- BaSn3Pd (space group No. 107): GGA-PBEsol average volume per atom 26.4 A^3/atom
- Hf4AsGaN2 (space group No. 187): PET-MAD-S 1.6 (machine-learned potential) average volume per atom 15.4 A^3/atom
- Cu2CdSnSSe3 (space group No. 8), +3% [010] uniaxial strain: DFT-LDA average volume per atom 22.6 A^3/atom
- indium(II) sulfide (space group No. 12): optB88-vdW average volume per atom 26.8 A^3/atom; vs observed: InS (Pnnm): volume = 23.29 Å³/atom (diffraction)
- TiHf (space group Pmma): PET-OMat-S (machine-learned potential) average volume per atom 19.9 A^3/atom
- Sc6AlN7 (space group No. 148): PET-OMat-S (machine-learned potential) average volume per atom 11.1 A^3/atom
- AlGa2Ge (space group No. 123): PBEsol+D3(BJ) average volume per atom 16.8 A^3/atom
- BeZn3S2Se2 (space group No. 35): GGA-PBEsol average volume per atom 19.3 A^3/atom